1. K2AgAsBr6 in #225: r2SCAN+rVV10 heat of formation -1.05 eV/atom
2. Lu2NBr2 in #166: rev-vdW-DF2 heat of formation -1.77 eV/atom
3. bismuth cadmium sulfide (Bi2CdS4) in #12: r2SCAN+D4 heat of formation -0.55 eV/atom
4. praseodymium hafnium oxide (Pr2Hf2O7) in #227: r2SCAN heat of formation -3.81 eV/atom
5. zirconium indium lead carbide (Zr2In2Pb5C) in #166: r2SCAN heat of formation -0.28 eV/atom
6. MnP-type IrSi in #62: r2SCAN heat of formation -0.73 eV/atom [observed: formation enthalpy -129 kJ/mol]
7. palladium sulfide (Pd6S) in #163: r2SCAN+rVV10 heat of formation -0.15 eV/atom
8. RbSnIBr2 in P4/mbm: r2SCAN+rVV10 heat of formation -1.20 eV/atom
9. potassium thorium vanadium oxide (KTh2V3O12) in #88: r2SCAN heat of formation -3.11 eV/atom
10. Ba3TeO6 in #14: r2SCAN heat of formation -2.50 eV/atom
11. Na2Ca2NCl3 in #164: r2SCAN heat of formation -1.94 eV/atom
12. potassium hafnium fluoride (K2HfF6) in #147: r2SCAN+rVV10 heat of formation -3.72 eV/atom
13. TlSeH in #57: r2SCAN heat of formation -0.24 eV/atom
14. beta-C2H2O4: r2SCAN+D4 heat of formation -1.07 eV/atom [observed: formation enthalpy -827.5 kJ/mol, or -1.072 eV/atom (powder, 298.15 K, solution calorimetry)]
15. Tl2MgBr2Cl2 in #139: r2SCAN+rVV10 heat of formation -1.49 eV/atom
16. nickel uranium oxide (Ni3UO6) in #146: r2SCAN+U heat of formation -1.97 eV/atom
17. sodium calcium copper germanide (NaCa2Cu6Ge6) in #139: PBEsol heat of formation -0.29 eV/atom
18. TlPb3 in Pm-3m: r2SCAN heat of formation 0.00 eV/atom
19. rubidium vanadium bromide (RbVBr3) in #194: r2SCAN+U+rVV10 heat of formation -1.56 eV/atom
20. L12 AgAu3: r2SCAN heat of formation -0.06 eV/atom
21. TiTcOsSb in P4/nmm: r2SCAN+rVV10 heat of formation -0.36 eV/atom
22. ytterbium nickel silicide (YbNi2Si2) in #139: r2SCAN heat of formation -0.77 eV/atom
23. AgC4N3 in #43: r2SCAN heat of formation 0.51 eV/atom
24. intermetallic IrBe2Al in #225: r2SCAN heat of formation -0.43 eV/atom
25. Zr2NCl2 in #166: r2SCAN+rVV10 heat of formation -2.04 eV/atom
26. zirconium titanium telluride (Zr4TiTe4) in #87: r2SCAN+rVV10 heat of formation -0.93 eV/atom
27. ZnGaON in #156: r2SCAN heat of formation -1.14 eV/atom
28. lithium magnesium copper antimonide (Li13Mg8Cu15Sb4) in #164, spin-paired calculation: r2SCAN heat of formation -0.31 eV/atom
29. Na6H2TeS in #225: r2SCAN heat of formation -0.79 eV/atom
30. SrIn2Sn2 in C2/m: r2SCAN heat of formation -0.28 eV/atom
31. intermetallic RuGaAl in #123: r2SCAN+rVV10 heat of formation -0.56 eV/atom
32. intermetallic KNaAgBi in #14: r2SCAN+rVV10 heat of formation -0.30 eV/atom